First-principles data

Within HSE06, MnIn in P6/mmm is found to have a V/N of 22.7 A^3/atom.

MgCu2S2 in P-3m1 was studied in rev-vdW-DF2, where its V/N equals 15.7 A^3/atom.

Within r2SCAN+D4, Na2SiSeO6 in R3 is found to have a V/N of 10.4 A^3/atom.

Within GFN1-xTB (tight binding), MoSSe in Cm (remark: doubtful: it relaxed to a cell whose proportions differ from the given one's by over 8%) is found to have a V/N of 18.8 A^3/atom.

Within r²SCAN, Cu2GeTe3 in Imm2 is found to have a V/N of 26.8 A^3/atom.

Within r²SCAN, YAg2Al in Fm-3m is found to have a V/N of 19.7 A^3/atom.

Ag2HgGeSSe3 in Cm (-0.5% equibiaxial strain in (001)) was studied in PET-OMAD-S (machine-learned potential), where its V/N equals 24.8 A^3/atom.

Within WC, sodium gallate (NaGaO2) in I-42d is found to have a V/N of 13.0 A^3/atom. As measured, NaGaO2 (Pna21) has a volume of 13.12 Å³/atom (diffraction).

AlB2-type TiB2 in P6/mmm was studied in GGA-PBEsol, where its V/N equals 8.4 A^3/atom. In the lab, it shows a volume of 8.59 Å³/atom (diffraction).

AgAlSe2O8 in C2/m was studied in HSE06, where its V/N equals 13.8 A^3/atom.

Within r2SCAN+rVV10, Ta8Ge3C in P422 is found to have a V/N of 15.7 A^3/atom.

MgLa2SnO6 in R-3 (+1.6% uniaxial strain along [0001]) was studied in HISS, where its V/N equals 12.8 A^3/atom.

Ba3In2As2P2 in C2 was studied in GGA-PBEsol, where its V/N equals 30.3 A^3/atom.

Within r²SCAN, hexagonal molybdenum disilicide is found to have a V/N of 13.3 A^3/atom. In experiments on MoSi2 (I4/mmm), the volume is 13.42 Å³/atom (diffraction).

Within GGA-PBEsol, TiPtSi in F-43m (+2% equibiaxial strain in (110)) is found to have a V/N of 16.9 A^3/atom.

Within HISS, Na2HgGeTeSSe2 in P1 is found to have a V/N of 27.3 A^3/atom.

Within MS-B86bl, cubic antiperovskite Mg3NAs (at a pressure of 5 GPa) is found to have a V/N of 14.5 A^3/atom.

Within MS-PBEl, ordered Cs0.25Na0.25K0.5I in P2/m is found to have a V/N of 49.7 A^3/atom.

Within PET-OMat-S (machine-learned potential), YZrAl6 in P-6m2 is found to have a V/N of 18.4 A^3/atom.

Within GGA-PBEsol, WZnAl2 in I-4m2 (at a pressure of 5 GPa) is found to have a V/N of 14.0 A^3/atom.

Within GGA-PBEsol, In4NP2As in R3m (at a pressure of 6 GPa) is found to have a V/N of 21.8 A^3/atom.

Within r²SCAN, Rb2WOCl5 in I4mm is found to have a V/N of 27.1 A^3/atom.

Within MS-PBEl, B19 TiAu martensite is found to have a V/N of 16.7 A^3/atom. Experimentally, TiAu (Pm-3m) has a volume of 17.23 Å³/atom (diffraction).

Within GGA-PBEsol, ordered RuGa0.5Al0.5 in P4/mmm is found to have a V/N of 13.3 A^3/atom.